With HSE, we obtain for Ra2Pb3O8 (C2/m, #12) a calculated least direct gap of 2.53 eV, a calculated band gap with spin-orbit coupling of 2.21 eV and a calculated least direct gap with spin-orbit coupling of 2.45 eV.

Calculations on KNaPaF6 (P-3, #147) with HSE yield a calculated least direct gap of 3.42 eV.

With HSE, we obtain for CsFeBr4 (Pnma, #62) a calculated least direct gap of 3.08 eV.

With GW (G0W0 from r2SCAN), we obtain for Mn3Nb6O11 (P-3m1, #164) a calculated least direct gap of 1.53 eV, a calculated band gap with spin-orbit coupling of 1.13 eV, a quasiparticle weight at valence top of 0.75 and a quasiparticle weight at conduction bottom of 0.75.

With HSE, we obtain for Ba2ScNpS6 (P21/c) a calculated least direct gap of 1.60 eV.

When Cs2SnGeBr6 (alloy, Pm-3m) is measured, the band gap is 1.9 eV (diffuse reflectance). Calculations on Cs2SnGeBr6 (Fm-3m, #225) with HSE yield a calculated least direct gap of 0.78 eV, a calculated band gap with spin-orbit coupling of 0.50 eV and a calculated least direct gap with spin-orbit coupling of 0.50 eV.

With HSE, we obtain for Cs3(B12H12)At (R-3m) a calculated least direct gap of 5.15 eV, a calculated band gap with spin-orbit coupling of 4.38 eV and a calculated least direct gap with spin-orbit coupling of 4.38 eV.

Calculations on Ba4Nb2TeO12 (R3m, #160) with r²SCAN yield a calculated least direct gap of 3.40 eV and a calculated band gap with spin-orbit coupling of 3.36 eV.

Calculations on Ca2TiSnSi2O10 (P-1, #2) with HSE yield a calculated least direct gap of 5.06 eV, a calculated band gap with spin-orbit coupling of 5.05 eV and a calculated least direct gap with spin-orbit coupling of 5.06 eV.

Calculations on C9H7FO (P-1, #2) with HSE yield a calculated least direct gap of 4.29 eV and a calculated band gap with spin-orbit coupling of 4.28 eV.

Calculations on AcNiRhO6 (P312, #149) with HSE yield a calculated least direct gap of 1.72 eV.

Calculations on Na2NpO3 (C2/m) with r²SCAN yield a calculated least direct gap of 1.34 eV and a calculated band gap with spin-orbit coupling of 1.16 eV.

With r2SCAN+rVV10, we obtain for Rb3Pu2TiSe6 (C2/m, #12) a calculated least direct gap of 0.37 eV and a calculated band gap with spin-orbit coupling of 0.17 eV.

With HSE, we obtain for Na2Co(SeO4)2·2H2O (P-1, #2) a calculated least direct gap of 4.53 eV.

Calculations on NaCd2AlF8 (Cmmm, #65) with HSE yield a calculated least direct gap of 6.41 eV and a calculated band gap with spin-orbit coupling of 6.39 eV.

Calculations on Li2NiP2S6 (P312, #149) with HSE yield a calculated least direct gap of 2.81 eV.

Calculations on KUSe3S (P2_1/m, #11) with HSE yield a calculated least direct gap of 1.67 eV.

With HSE, we obtain for C11H11ClN4O2 (Cc, #9) a calculated least direct gap of 4.10 eV and a calculated band gap with spin-orbit coupling of 4.09 eV.

Calculations on TlIn2PuCl6 (P2_1/c, #14) with r2SCAN+U yield a calculated least direct gap of 1.93 eV and a calculated band gap with spin-orbit coupling of 1.79 eV.

With HSE, we obtain for SrSnF4 (P4/nmm, #129) a calculated least direct gap of 4.54 eV, a calculated band gap with spin-orbit coupling of 4.27 eV and a calculated least direct gap with spin-orbit coupling of 4.53 eV.

With HSE, we obtain for Pd2OF2 (I4_1/amd, #141) a calculated least direct gap of 2.92 eV and a calculated band gap with spin-orbit coupling of 2.90 eV.

Calculations on Tl3HgCd2F9 (P-3m1, #164) with HSE yield a calculated least direct gap of 5.03 eV, a calculated band gap with spin-orbit coupling of 4.54 eV and a calculated least direct gap with spin-orbit coupling of 4.91 eV.

Calculations on Rb3Nd2SmTe6 (C2/m, #12) with r2SCAN+rVV10 (remark: 4f levels left out) yield a calculated least direct gap of 2.07 eV, a calculated band gap with spin-orbit coupling of 1.24 eV and a calculated least direct gap with spin-orbit coupling of 1.95 eV.

Calculations on Rb5ErHfMo6O24 (R-3c, #167) with HSE (remark: 4f levels left out) yield a calculated least direct gap of 5.35 eV.